Calculated properties

| Crystal | Space group | Functional | Remark | Theoretical band gap [eV] | experiment |
|---|---|---|---|---|---|
| triclinic Cu$_{15}$BeB$_{16}$PSe$_{31}$ | P1 | r²SCANh | - | 1.89 | - |
| BaLaAsO | P21/c | HSE06+D3 | - | 1.74 | - |
| cadmium thiogallate (CdGa$_2$S$_4$) | - | DD-r²SCANH with spin-orbit coupling | - | 3.90 | band gap = 3.44 eV |
| CsMgBi | Pnma | r²SCAN+rVV10 | - | 0.64 | - |
| Ni4Pt7 | P-1 | r2SCAN meta-GGA | - | 0.00 | - |
| LiTmZrSe4 | P4122 | r²SCAN+rVV10 | 4f levels left out | 1.35 | - |
| Y7V8O24 | Cm | HSE06 hybrid DFT | - | 1.45 | - |
| tetragonal Na$_8$HgTe$_4$ | P4/mmm | HSE06 hybrid DFT | - | 1.53 | - |
| rhombohedral NiIr$_{11}$PtCdSn$_{12}$Bi$_2$ | R3m | r2SCAN meta-GGA | - | 0.00 | - |
| LuOF | P4/nmm | HSE06 hybrid DFT | - | 6.25 | - |
| Ca3ZnO4 | P3121 | r2SCAN meta-GGA | - | 3.29 | - |
| rhombohedral Na$_2$NbSbO$_6$ | R3 | HSE06 hybrid DFT | - | 4.50 | - |